First-principles data

Crystal & Symmetry & System & Theory & Remark & Result & expt. \\
\hline
NdHI2 & P63/mmc & +0.75% shear strain between [11-20] and [0001] & rVV10 & - & largest spin moment on one atom 2.897 μB; energy relative to the unstrained cell 0.035 meV/atom; shear stress 0.067 GPa & - \\
Na₃Sr₂CaAsSb₂ & Amm2 & - & PBEsol+D3(BJ) & - & energy of formation -0.9 eV per atom & - \\
Mg3HgO4 & P-43m & - & WC & - & lowest optical phonon at the zone centre (negative if imaginary) 91.86 cm⁻¹ & - \\
MgLi₂SnTe₄ & I-4 & at 2 GPa & DD-r2SCANH & - & calculated band gap 2.3 eV & - \\
Ta₂Mo & Cmcm & - & DFT (r2SCAN) & - & density of states within about 0.2 eV of the Fermi level 0.774 states/eV per atom & - \\
NiSn & Pmmn & - & HSE03 & - & calculated band gap 0.0 eV & - \\
BeCd3SeTe3 & Pmm2 & - & hybrid DFT (HSE06) & - & calculated band gap 1.7 eV & - \\
Fe₃Cu₃Sb₂As & P-6 & - & DFT (PBEsol) & not the ground state & elastic constant C44 -15.47 GPa; largest spin moment on one atom 2.495 μB & - \\
fergusonite LaNbO4 & C2/c & - & HISS & - & calculated band gap 5.9 eV & band gap = 4.35 eV (monoclinic fergusonite, powder, UV-vis diffuse reflectance) \\
LaZn₂AlGe & Imm2 & - & DFT (r2SCAN) & - & density of states within about 0.2 eV of the Fermi level 0.318 states/eV per atom; Drude plasma energy (mean over directions) 2.864 eV; resistivity times mean free path, ρλ (mean over directions) 33.39 10⁻¹⁶ Ω m² & - \\
Ga2Al2PAs3 & Pmm2 & - & hybrid DFT (HSE06) & - & calculated band gap 2.0 eV & - \\
CsRb₃S₂ & P-4m2 & - & hybrid DFT (HSE06) & - & volume 41 Å³ per atom & - \\
YZrNi₄Al₂ & P-6m2 & - & PBEsol+DMFT & - & largest lasting moment of a d shell in the paramagnet 0.046 μB; largest instantaneous moment of a d shell 1.005 μB; mass enhancement of the quasiparticles 1.118 & - \\
Na₃AsSe₄ & I-43m & - & DFT (r2SCAN) & - & mean electron mass 0.49 electron masses & - \\
γ-CuI & - & at 1 GPa & DFT (LDA) & - & Poisson's ratio (Hill average) 0.366; longitudinal speed of sound in a polycrystal 3.660 km/s; transverse speed of sound in a polycrystal 1.685 km/s; elastic Debye temperature 193.5 K & CuI (zincblende, F-43m) at ambient pressure: longitudinal speed of sound = 2.797 km/s (single crystal, 300 K, Hill average of single-crystal constants, ultrasonic pulse), Debye temperature = 181 K \\
MoPd₄ & I4/m & +3% biaxial strain in the (001) plane & SevenNet-l3i5 (machine-learned potential) & - & volume 15 Å³ per atom & - \\
Ag₂GeSiTe₄ & Fmm2 & - & DFT (PBEsol) & - & calculated band gap 0.0 eV & - \\
MgCd₂ZnO₄ & Imma & - & DFT (r2SCAN) & - & volume 11 Å³ per atom & - \\
Al₆WO₁₂ & R-3 & at 6 GPa & DFT (r2SCAN) & - & lowest optical phonon at the zone centre (negative if imaginary) 197.9 cm⁻¹; mean electronic relative permittivity 3.920; long-wavelength refractive index (mean over directions) 1.980; birefringence (extraordinary less ordinary index) -0.036 & - \\
YVOSe₂ & C2/m & at 2.5 GPa & DFT (r2SCAN) & - & net moment 0.4 μB per atom & - \\
BaAlGaPo4 & I222 & - & DFT (PBEsol) & - & energy of formation -0.6 eV per atom & - \\
In₂GaAlSb₄ & P-4m2 & - & DFT (PBEsol) & - & elastic constant C44 30.37 GPa; Poisson's ratio (Hill average) 0.282; Vickers hardness (empirical estimate) 3.547 GPa; longitudinal speed of sound in a polycrystal 3.811 km/s; transverse speed of sound in a polycrystal 2.099 km/s; elastic Debye temperature 220.2 K & - \\
AlNb₂MoW₂ & C2/m & - & hybrid DFT (HSE06) & - & calculated band gap 0.0 eV & - \\
MnZnSn & P4/nmm & - & DFT (r2SCAN) & not the ground state & density 7.230 g/cm³; mean distance to the nearest neighbour 2.699 Å; lattice constant a 4.169 Å; lattice constant c 6.316 Å; mean distance from the Sn site to its 9 nearest neighbours 2.868 Å & - \\
GaAlN₂ & P4/nmm & - & hybrid DFT (HSE06) & - & calculated band gap 3.4 eV & - \\
Mg₆Zn₂N & Fm-3m & - & DFT (PBEsol) & without LO-TO splitting & top optical phonon 485 cm⁻¹ & - \\
BaSnO₃ & Imma & - & hybrid DFT (HSE06) & - & volume 14 Å³ per atom & BaSnO3 (Pm-3m): volume = 13.87 Å³/atom (diffraction) \\
Cs₂ScAlTe₄ & C2 & +1% biaxial strain in the (001) plane & DFT (PBEsol) & - & volume 42 Å³ per atom & - \\
Mg₃Zr₂ & R-3m & +2% biaxial strain in the (0001) plane & DFT (PBEsol) & without LO-TO splitting & top optical phonon 244 cm⁻¹ & - \\
Ag₂TlBiCl₆ & R3 & - & DFT (PBEsol) & - & energy of formation -0.8 eV per atom & - \\
Li₃TaO₄ & C2/m & +2% biaxial strain in the (001) plane, other dimensions held & DFT (r2SCAN) & - & mean distance to the nearest neighbour 1.996 Å; shortest distance from O to its first shell of neighbours 1.941 Å; longest distance from O to its first shell of neighbours 2.459 Å & - \\
BaTl2S2Se2 & Cccm & - & MACE-MPA-0 (machine-learned potential) & - & lowest optical phonon at the zone centre (negative if imaginary) 25.00 cm⁻¹ & - \\